When Ta2WCo (space group Fm-3m) is calculated with r2SCAN+SOC, the total magnetic moment per atom is 0.28 μ_B/atom.
When Ta$_2$CO (space group P3m1, No. 156) is calculated with r2SCAN+D3(BJ), the volume per atom is 13.5 Å^3/atom.
We ran r2SCAN on MoIr$_2$Al (space group P4/mmm, No. 123) and found that its volume per atom is 14.1 Å^3/atom.
We ran LDA on ordered InSb$_{0.25}$As$_{0.75}$ (space group Pm-3m, No. 221) and found that its calculated band gap is 0.00 eV.
When TaNb5 (space group Cmmm) (on the lattice of TaMo5) is calculated with PBEsol (remark: without LO-TO splitting), the highest phonon wavenumber at q = 0 (without LO–TO splitting) is 248 cm-1.
We ran MACE-MPA-0 (machine-learned potential) on PdNi2Tl (space group P4/mmm) (remark: without LO-TO splitting) and found that its highest phonon wavenumber at q = 0 (without LO–TO splitting) is 188 cm-1.
Experiment gives unstrained V2O5 (Pmmn) a band gap of 2.06 eV (powder, diffuse reflectance). When alpha-V$_2$O$_5$ (space group Pmmn, No. 59) (+1% biaxial strain in the (001) plane, other dimensions held) is calculated with optB88-vdW, the calculated band gap is 1.75 eV.
When MgZn2C3N6 (space group C2/m) is calculated with r2SCAN, the hole effective mass (harmonic mean over directions) is 0.860 m_e, the maximum zone-centre vibrational frequency of the computational cell is 2097 cm-1 and the ΔE$_{mix}$ vs. R-3m MgCN$_2$ and R-3m ZnCN$_2$ is 0.882 meV per atom.
When TiAl3-type VPt$_3$ is calculated with PBEsol+DMFT, the largest lasting magnetic moment of any d shell in the paramagnetic regime is 0.659 μ_B, the max. instantaneous d moment is 1.976 μ_B and the mass enhancement m*/m is 1.412.
When InGa3Sb2 (space group P-3m1) is calculated with SevenNet-l3i5 (machine-learned potential), the formation energy is 0.05 eV per atom.
We ran mBEEF on Cd$_2$BeZnS$_3$Se (space group Pm, No. 6) and found that its electron effective mass is 0.21 m_e.
When CsNa$_2$Bi (space group Pmmn, No. 59) (-0.5% uniaxial strain along [010]) is calculated with PBEsol, the DOS within ~0.2 eV of E$_F$ is 0.143 states/eV per atom, the strain energy is 0.025 meV per atom and the longitudinal stress in uniaxial tension (+) or compression (−) is -0.039 GPa.
We ran PBEsol on Cd2GeSiAs4 (space group I-42m) (remark: without LO-TO splitting) and found that its highest phonon wavenumber at q = 0 (without LO–TO splitting) is 373 cm-1.
When Ba2RuInO6 (space group Fm-3m) is calculated with LDA (remark: not the ground state), the maximum local spin moment is 1.833 μ_B.
When BiSbGeO$_5$ (space group Cm, No. 8) (+0.8% uniaxial strain along [001]) is calculated with PBEsol, the calculated band gap is 2.21 eV.
When SrZnCdF$_6$ (space group P312, No. 149) (-1% biaxial strain in the (0001) plane) is calculated with LDA, the volume per atom is 14.4 Å^3/atom.
We ran HSE06+D3(BJ) on ZrTiSe$_2$S$_4$ (space group Pm, No. 6) (remark: doubtful) and found that its electron effective mass is 0.32 m_e.
We ran AM05 on Sc$_2$Te (space group P4/nmm, No. 129) (remark: without LO-TO splitting) and found that its highest phonon wavenumber at q = 0 (without LO–TO splitting) is 226 cm-1.
When FrLi$_3$S$_2$ (space group P-3m1, No. 164) (+2% biaxial strain in the (10-10) plane) is calculated with HSE06, the calculated band gap is 3.47 eV.
Experiment gives AlF3 (R-3c) a formation enthalpy of -1504 kJ/mol (298 K). We ran WC on alpha-AlF3 (space group R-3c) (remark: doubtful: it includes the strain energy of another functional's geometry) and found that its formation energy is -3.56 eV per atom.
We ran PET-MAD-S 1.6 (machine-learned potential) on Ca$_3$Sn$_2$GeTe$_6$ (space group P1, No. 1) and found that its volume per atom is 32.1 Å^3/atom.
When Sr$_2$Zn$_3$O$_5$ (space group Immm, No. 71) is calculated with rigid-ion Morse (force field) (remark: without LO-TO splitting), the highest phonon wavenumber at q = 0 (without LO–TO splitting) is 633 cm-1.
When ZrAg$_2$In (space group F-43m, No. 216) is calculated with HSE06 (remark: doubtful: it includes the strain energy of another functional's geometry), the formation energy is -0.09 eV per atom.
When ScNiCu (space group Cmcm, No. 63) is calculated with HSE03, the calculated band gap is 0.00 eV.
When RuLaBa$_{2}$O$_{6}$ (space group R$\bar{3}$) (uniaxially strained by -1% along [11$\bar{2}$0]) is calculated with r2SCAN (remark: not the ground state), the frequency of the lowest Γ-point optical mode (negative values denote imaginary frequencies) is 49.58 cm-1.
Experimentally, BiNbO4 (Pnna) has a highest zone-centre phonon of 894 cm⁻¹ (powder, Raman scattering at room temperature). We ran MACE-MPA-0 (machine-learned potential) on BiNbO$_4$ (space group C2/c, No. 15) (remark: without LO-TO splitting) and found that its highest phonon wavenumber at q = 0 (without LO–TO splitting) is 713 cm-1.
We ran PBEsol on Cd$_2$WMoN$_4$ (space group P-6m2, No. 187) and found that its formation energy is -0.19 eV per atom.
When Ni$_4$BP (space group P4/mmm, No. 123) is calculated with HSEsol, the calculated band gap is 0.00 eV.
We ran GAM on ordered CdS$_{0.5}$Te$_{0.5}$ (space group P3m1, No. 156) (remark: doubtful: the gap is so narrow that the bands may be crossed or inverted) and found that its calculated smallest direct gap is 0.116 eV.
When Cu$_2$InAlO$_4$ (space group C2/m, No. 12) is calculated with r2SCAN-L (remark: doubtful), the hole effective mass (harmonic mean over directions) is 3.365 m_e.
As measured, unstrained SiC (27-layer polytype, R3m) has a volume of 10.34 Å³/atom (diffraction). We ran PBEsol on SiC (space group P4$_2$/mnm, No. 136) (+1.6% biaxial strain in the (001) plane) and found that its volume per atom is 11.1 Å^3/atom.
When Al$_4$GaInN$_6$ (space group Cm, no. 8) is calculated with PET-OMat-S (machine-learned potential), the frequency of the lowest Γ-point optical mode (negative values denote imaginary frequencies) is 111.1 cm-1.